B3PW91 run on 1T-SnSe2, +0.5% [1-100] uniaxial strain finished: computed lowest direct bandgap = 1.793 eV; vs experiment: unstrained SnSe2 (CdI2 type (C6), P-3m1): smallest direct gap 1.62 eV (direct transition, optical absorption)
GLLB-SC run on ScGaAl2N4 (space group P-42m) finished: computed lowest direct bandgap = 5.293 eV
GW (G0W0@PBE) run on WO2 (space group P63/mmc) finished: computed lowest direct bandgap = 2.325 eV
GW (G0W0@PBE) run on clausthalite (PbSe), -2% [111] uniaxial strain finished: computed lowest direct bandgap = 0.573 eV; vs experiment: unstrained PbSe (rocksalt, Fm-3m): smallest direct gap 0.29 eV (300 K, direct)
WC run on Mg2Zn2S3Se (space group P3m1) finished: computed lowest direct bandgap = 1.720 eV
r2SCAN run on CsLiSnN2 (space group P-4m2), biaxially strained by +1% in the (001) plane, cell otherwise fixed finished: computed lowest direct bandgap = 1.064 eV
LDA run on RbLaZr2O6 (space group Amm2), on the lattice of KLaZr2O6 finished: computed lowest direct bandgap = 3.392 eV
WC run on B20 RuSi, +3% [111] uniaxial strain finished: computed lowest direct bandgap = 0.264 eV; vs experiment: unstrained RuSi (P213): band gap 0.31 eV (activated resistivity)
GW (G0W0@LDA) run on tetragonal PbTiO3 finished: computed lowest direct bandgap = 3.748 eV
HSE06 run on YAl3N4 (space group P3m1), constrained to the ScAl3N4 lattice finished: computed lowest direct bandgap = 3.764 eV
rVV10 run on ScPbSbBr2 (space group P-6m2) finished: computed lowest direct bandgap = 0.545 eV
HSE06 run on GeO, 2D sheet finished: computed lowest direct bandgap = 3.601 eV
PBE+rVV10L run on ScNbO4 (space group Cmmm) finished: computed lowest direct bandgap = 2.140 eV; vs experiment: ScNbO4 (monoclinic wolframite-type, P2/c): band gap 4.8 eV (powder, UV-vis diffuse reflectance)
r2SCAN run on HfTiSe4 (space group P21/m) finished: computed lowest direct bandgap = 0.619 eV
MS2 run on Bi4O4TeSe (space group Cmmm), +1% [010] uniaxial strain finished: computed lowest direct bandgap = 0.955 eV
GW (G0W0@PBE) run on YScAl2N4 (space group Pmm2), -4.5% [100] uniaxial strain finished: computed lowest direct bandgap = 1.805 eV
PBE run on Sc2O2Te (space group I4/mmm), +2% [001] uniaxial strain, lateral dimensions fixed (remark: doubtful: the gap is so narrow that the bands may be crossed or inverted) finished: computed lowest direct bandgap = 1.563 eV
r2SCAN run on ordered Ge0.5Si0.5O2 (space group P63) finished: computed lowest direct bandgap = 5.007 eV
HSE06@PBE run on Li6NCl3 (space group I4/m), constrained to the Li6NBr3 lattice finished: computed lowest direct bandgap = 3.387 eV
HSE06@PBE run on Li2TaNbO6 (space group R-3), +4.5% uniaxial strain along [0001], other dimensions held finished: computed lowest direct bandgap = 4.628 eV
HSE06 run on SnSc2Te4, sheet finished: computed lowest direct bandgap = 1.481 eV
RPBE run on ordered Sn0.125Si0.875C (space group P3m1), +1.6% biaxial strain parallel to (0001) finished: computed lowest direct bandgap = 2.820 eV
PBE run on Au3Cu5O4 (space group C2), constrained to the In3Cu5O4 lattice (remark: doubtful: the gap is so narrow that the bands may be crossed or inverted) finished: computed lowest direct bandgap = 0.114 eV
LDA (VWN) run on Cu2O (space group Pn-3m), 6 GPa finished: computed lowest direct bandgap = 0.696 eV; vs experiment: Cu2O (cuprite, Pn-3m) at ambient pressure: band gap 2.17 eV
revPBE run on K2AgVS4 (space group Fddd) finished: computed lowest direct bandgap = 1.441 eV
PBE run on Rb2AgPO4 (space group P21/m), at 9 GPa finished: computed lowest direct bandgap = 2.743 eV
r2SCAN run on ordered Sr0.5Ca0.5O (space group P4/mmm) finished: computed lowest direct bandgap = 3.823 eV
GW (G0W0@PBE) run on ordered Ga0.5Al0.5Sb (space group P3m1) finished: computed lowest direct bandgap = 0.786 eV
HSEsol run on ordered Sn0.3Si0.7 (space group R3m), -1.6% biaxial strain parallel to (0001) finished: computed lowest direct bandgap = 0.862 eV
r2SCAN run on Ca2BiTaO6 (space group I4/m) finished: computed lowest direct bandgap = 2.872 eV
r2SCAN run on CaLiBi (space group P4/nmm) finished: computed lowest direct bandgap = 1.144 eV
HSE06 run on B2PN, 2D sheet, uniaxial Δa/a_0 = +1.6% at fixed transverse dimensions, with a the shortest lattice vector finished: computed lowest direct bandgap = 3.042 eV